Compound	Space group	Case	Theory	Remark	Result	experiment
D019 WCo3	P63/mmc	+1.6% biaxial strain in the (10-10) plane	HSE06 hybrid DFT	doubtful	atomic volume 11.9 Å³ per atom	unstrained WCo3 (P63/mmc): volume = 11.69 Å³/atom (diffraction)
C10F8	P21/c, monoclinic	P = 1 GPa	HSE06+D3(BJ)	without LO-TO splitting	highest optical phonon frequency at Γ 1732 cm^-1	-
Na2SeO4	Cmcm, orthorhombic	-1.5% [010] uniaxial strain	r2SCAN meta-GGA	-	electron effective mass 0.56 m_0	-
Cr3Fe2O12	P21/c, monoclinic	-	HISS	not the ground state	magnetic moment 0.59 Bohr magnetons per atom	-
BiHf2As	R-3m, rhombohedral	-	GGA-PBEsol	-	atomic volume 22.1 Å³ per atom	-
Ca4Ba2Si3GeO14	Pm, monoclinic	-	MACE-MPA-0 (machine-learned potential)	without LO-TO splitting	highest optical phonon frequency at Γ 927 cm^-1	-
Ru2TiTa	Pmma, orthorhombic	+1.5% (010) biaxial strain, out-of-plane dimension fixed	OFR2	-	density of states within about 0.2 eV of the Fermi energy 0.646 states/eV per atom	-
Al7P4Sb3	R3m, rhombohedral	-	GGA-PBEsol	doubtful: the gap is so narrow that the bands may be crossed or inverted	calculated bandgap energy 0.10 eV	-
MgBeMn2Te4	R3m	-	GGA-PBEsol	not the ground state	atomic volume 28.9 Å³ per atom	-
Ni15Fe4Mn	P4/mmm, tetragonal	-	r2SCAN meta-GGA	-	ΔH_f -0.15 eV per atom	-
YbLaH2O4	Pm, monoclinic	-	HSE06 hybrid DFT	-	atomic volume 11.7 Å³ per atom	-
CdGeCl4	C2/m, monoclinic	-	DD-PBE0	-	calculated bandgap energy 4.59 eV	-
CrFrTe2	R-3m, rhombohedral	lattice fixed to that of FrCrSe2	HSE06 hybrid DFT	-	G_VRH 34.20 GPa; isotropic Young's modulus in the Voigt–Reuss–Hill (VRH) scheme 90.02 GPa; elastic stiffness c11 123.7 GPa; elastic stiffness c12 47.17 GPa; elastic stiffness c13 65.41 GPa; elastic stiffness c33 136.4 GPa	-
Ni2Co3IrTa2	Cmmm, orthorhombic	-	HSE06 hybrid DFT	-	ΔH_f -0.26 eV per atom	-
wurtzite GaP	-	-	HSE06 hybrid DFT	-	electron effective mass 0.19 m_0	GaP (F-43m): electron mass = 0.25 m_e (n-type, cyclotron mass, B along [100], pulsed-field cyclotron resonance)
AgLa3O6	P2/m, monoclinic	lattice fixed to that of La3CuO6	GW (G0W0 from r²SCAN)	-	calculated bandgap energy 2.81 eV	-